Calculated properties

When MgZnTi2O6 (R3) (biaxially strained by +1% in the (0001) plane) is calculated with GGA-PBE, the lattice constant a is 5.160 Å, the unit-cell parameter c is 13.96 Å, the density is 4.355 g/cm3, the average nearest-neighbor distance ⟨dNN⟩ is 1.925 Å, the smallest first-neighbour distance of zinc is 2.054 Å and the distance from Zn to its farthest first-shell neighbor is 2.281 Å.
When La2PdNiGa4 (Amm2) (uniaxial [010] strain of -1%) is calculated with GGA-PBEsol, the lattice constant a is 4.236 Å, the unit-cell parameter b is 4.190 Å, the unit-cell parameter c is 17.89 Å, the density is 7.548 g/cm3, the average nearest-neighbor distance ⟨dNN⟩ is 2.629 Å and the smallest first-neighbour distance of lanthanum is 3.200 Å.
We ran PBE+D3(BJ) on InGaSe2 (P63mc) and found that its lattice constant a is 3.890 Å, its unit-cell parameter c is 16.38 Å, its density is 5.298 g/cm3 and its average nearest-neighbor distance ⟨dNN⟩ is 2.569 Å.
We ran GGA-PBE on ScVSi (Pnma) and found that its lattice constant a is 6.957 Å, its unit-cell parameter b is 3.527 Å and its unit-cell parameter c is 8.097 Å.
We ran GGA-PBEsol on InAl2 (I4/mmm) (at 12 GPa) and found that its lattice constant a is 2.900 Å, its unit-cell parameter c is 12.04 Å, its density is 5.537 g/cm3, its average nearest-neighbor distance ⟨dNN⟩ is 2.766 Å, its smallest first-neighbour distance of indium is 2.900 Å and its distance from In to its farthest first-shell neighbor is 2.959 Å.
We ran GGA-PBE on Co2MoGe3 (Pmc21) and found that its lattice constant a is 3.562 Å, its unit-cell parameter b is 8.992 Å and its unit-cell parameter c is 5.341 Å.
When orthorhombic tridymite (silica) (C2221) (uniaxial [010] strain of -1.5%) is calculated with GGA-PBEsol, the lattice constant a is 5.009 Å, the unit-cell parameter b is 8.743 Å, the unit-cell parameter c is 8.385 Å, the density is 2.174 g/cm3, the average nearest-neighbor distance ⟨dNN⟩ is 1.615 Å and the smallest first-neighbour distance of silicon is 1.610 Å. When SiO2 (C2221) is measured, a = 5.034, b = 8.755, c = 8.212 Å (diffraction, on the paper's own axes). When unstrained SiO2 (α-tridymite, C2221) is measured, the density is 2.26 g/cm³ (natural mineral).
We ran GGA-PBE on La3NbO7 (Cmmm) and found that its lattice constant a is 7.741 Å, its unit-cell parameter b is 11.17 Å, its unit-cell parameter c is 3.969 Å, its density is 6.016 g/cm3 and its average nearest-neighbor distance ⟨dNN⟩ is 2.174 Å.
When TiSi2-type RuAl2 (uniaxial [100] strain of +2%) is calculated with r²SCAN, the lattice constant a is 4.798 Å, the unit-cell parameter b is 7.954 Å, the unit-cell parameter c is 8.740 Å, the density is 6.175 g/cm3, the average nearest-neighbor distance ⟨dNN⟩ is 2.568 Å and the smallest first-neighbour distance of ruthenium is 2.568 Å. In the lab, RuAl2 (Fddd) shows a = 4.715 Å (on the paper's own axes). In the lab, unstrained RuAl2 (Fddd) shows a density of 6.206 g/cm³ (X-ray).
We ran GGA-PBEsol on Sc2Y2AlN5 (R3m) (under an applied pressure of 15 GPa) and found that its lattice constant a is 3.159 Å, its unit-cell parameter c is 38.45 Å, its density is 5.468 g/cm3, its average nearest-neighbor distance ⟨dNN⟩ is 2.201 Å, its smallest first-neighbour distance of scandium is 2.202 Å and its distance from Sc to its farthest first-shell neighbor is 2.216 Å.
When Zr2TaMoC4 (C2/m) (biaxially strained by -1.5% in the (100) plane) is calculated with r²SCAN, the lattice constant a is 10.80 Å, the unit-cell parameter b is 3.162 Å, the unit-cell parameter c is 5.485 Å, the density is 9.127 g/cm3, the average nearest-neighbor distance ⟨dNN⟩ is 2.235 Å and the smallest first-neighbour distance of carbon is 2.212 Å.
When Zn3GaAlO6 (R3m) (uniaxial [0001] strain of -1.5%) is calculated with GGA-PBEsol, the lattice constant a is 3.170 Å, the unit-cell parameter c is 40.94 Å, the density is 5.437 g/cm3, the average nearest-neighbor distance ⟨dNN⟩ is 1.937 Å, the smallest first-neighbour distance of oxygen is 1.830 Å and the distance from O to its farthest first-shell neighbor is 2.032 Å.